Computed values

- Hf2Zr2Al3 (P6/mmm), +2% isotropic strain within the (0001) plane: hybrid DFT (HSE06) theoretical bandgap 0.00 eV
- CoAlSi (Pnma): PBEsol+DMFT theoretical bandgap 0.00 eV
- Sc4O3 (I4/mmm): DFT (r2SCAN) ΔHf -2.71 eV per atom
- YAg4Ga (Cmmm): rMS-RPBEl electronic density of states near the Fermi level (within about 0.2 eV) 0.462 states/eV per atom
- Na4MgSi2Se6 (C2), -2% strain applied along the [100] axis: DFT (PBEsol) (remark: doubtful) hole effective mass (harmonic mean over directions) 1.188 mₑ
- TiFePb2O6 (Fm-3m): SevenNet-0 (machine-learned potential) (remark: without LO-TO splitting) ω_max(Γ) 633 cm⁻¹
- Pt2NiCu9 (Cmmm): MS-PBEl electronic density of states near the Fermi level (within about 0.4 eV) 0.609 states/eV per atom
- rhodium, -1% isotropic strain within the (110) plane: HISS theoretical bandgap 0.00 eV; vs measured: unstrained Rh (Fm-3m): band gap 0 eV (a metal, no gap)
- Sc3Ag3VTe8 (R-3m), external pressure of 1.5 GPa: DFT (PBEsol) volume per atom 25.6 Å3/atom
- Ca2CrO3I (P4/nmm), keeping the Ca2CrO3Br lattice: rVV10 total magnetic moment per atom 0.43 μB per atom
- TaRuPd4 (F-43m): DFT (r2SCAN) total magnetic moment per atom 0.25 μB per atom
- Cr2NiCu (P4/mmm): HSE12 (remark: doubtful: it relaxed to a cell whose proportions differ from the given one's by over 8%) volume per atom 13.5 Å3/atom
- Sn2GeZnS4 (Pm): r2SCAN+rVV10 density ρ 4.505 g/cm³, avg. NN distance rNN 2.416 Å, cell parameter a 4.736 Å, b 3.786 Å, c-axis length 10.35 Å, lattice angle β of the conventional cell 90.08 deg
- Ba2CaMgCd2Sb2As2 (Cm): MN12-SX theoretical bandgap 0.93 eV
- C3H7NO2Se (P212121): HSE06+D3(BJ) electron band mass 1.74 mₑ
- C16H10O4S10 (P-1), external pressure of 1 GPa: HSE06+D3(BJ) (remark: doubtful: the cell isn't fully relaxed; without LO-TO splitting) ω_max(Γ) 3218 cm⁻¹